{"compound": "ZrTiI4", "system": "neutral Ti-on-Zr antisite in a sheet, 36-atom cell", "method": "HSE06", "ionization energy [eV]": 4.46}
{"compound": "Ag3PTe4", "space_group": "Pmn21", "system": "(100) facet, d_slab = 17.3 Å", "method": "PBEsol", "ionization energy [eV]": 4.57}
{"compound": "Bi2Sb2Sc2Te9", "system": "neutral antisite Sb on the Sc sublattice (SbSc) (site 1 of 2) in a sheet, supercell size: 30 atoms", "method": "PBEsol", "remark": "doubtful", "ionization energy [eV]": 5.17}
{"compound": "Sr2CdTeO6", "space_group": "C2/m", "system": "(010) surface, 8.6 Å film", "method": "r²SCAN", "ionization energy [eV]": 6.28}
{"compound": "I2PdSe", "space_group": "P-1", "system": "(010) facet, d_slab = 12.8 Å", "method": "HSE06", "ionization energy [eV]": 6.04}
{"compound": "ScAlO3 (scandium orthoaluminate)", "space_group": "P21/m", "system": "(010) facet, d_slab = 8.1 Å", "method": "r²SCAN+rVV10", "ionization energy [eV]": 5.62}
{"compound": "Mo2O11TaV", "space_group": "R3m", "system": "two-dimensional structure, number of layers: 1", "method": "TASK", "remark": "doubtful", "ionization energy [eV]": 9.29}
{"compound": "CaPb2O2Cl2", "system": "In substituting for Pb in a sheet, 1 in 10", "method": "HSE06", "remark": "doubtful", "ionization energy [eV]": 5.68}
{"compound": "AgCl (silver monochloride)", "space_group": "P42/mnm", "system": "(100) facet, d_slab = 7.1 Å", "measured": "AgCl (Fm-3m): ionisation energy = 6 eV (photoemission threshold)", "method": "HSE12", "ionization energy [eV]": 7.17}
{"compound": "As4Ga4SZn", "space_group": "R3m", "system": "(11-20) facet, d_slab = 4.0 Å", "method": "HSE06", "ionization energy [eV]": 5.75}
{"compound": "TiSiO4 (titanium orthosilicate)", "space_group": "P-421m", "system": "(001) facet, d_slab = 5.7 Å", "method": "LDA", "ionization energy [eV]": 7.86}
{"compound": "Cl4CuLi3", "space_group": "R3m", "system": "(11-20) facet, d_slab = 9.5 Å", "method": "HLE16", "ionization energy [eV]": 7.00}
{"compound": "2H-tungsten(IV) sulfide", "space_group": "P63/mmc", "system": "two-dimensional structure, number of layers: 1", "measured": "WS2 (R3m): ionisation energy = 5.74 eV (film, 1 layer)", "method": "rev-vdW-DF2", "ionization energy [eV]": 5.91}
{"compound": "ClO2SbSr", "space_group": "P21/m", "system": "(110) facet, d_slab = 10.5 Å", "method": "r²SCAN", "ionization energy [eV]": 6.24}
{"compound": "Pb6S5Te", "space_group": "P2/m", "system": "(110) surface, 3.7 Å film", "method": "r²SCAN+rVV10", "ionization energy [eV]": 4.36}
{"compound": "F3HgNa", "space_group": "R3c", "system": "(11-20) facet, d_slab = 5.9 Å", "method": "HSE06", "ionization energy [eV]": 8.27}
{"compound": "BiFO2Pb", "space_group": "P21/m", "system": "(100) facet, d_slab = 12.3 Å", "method": "r²SCAN", "ionization energy [eV]": 5.53}
{"compound": "S2SeTe2Zn5", "space_group": "R3m", "system": "(11-20) facet, d_slab = 6.0 Å", "method": "N12", "ionization energy [eV]": 5.42}
{"compound": "Cd4SeTe4Zn", "space_group": "R3m", "system": "(11-20) facet, d_slab = 8.9 Å", "method": "PBEsol", "ionization energy [eV]": 5.35}
{"compound": "GeO8Sc4", "space_group": "C2/m", "system": "(100) facet, d_slab = 15.1 Å", "method": "HSEsol", "ionization energy [eV]": 9.01}
{"compound": "SrBeAsH", "space_group": "P3m1", "system": "(11-20) surface, 5.9 Å film", "method": "r²SCAN", "ionization energy [eV]": 4.17}
{"compound": "AsBaCu", "space_group": "P213", "system": "(001) facet, d_slab = 16.5 Å", "method": "AM05", "ionization energy [eV]": 2.50}
{"compound": "Hf3S4Se6Ti2", "system": "two-dimensional structure", "method": "PBEsol", "ionization energy [eV]": 5.53}
{"compound": "CdPbSe2", "space_group": "P63mc", "system": "(10-10) facet, d_slab = 7.3 Å", "method": "PBEsol", "ionization energy [eV]": 5.28}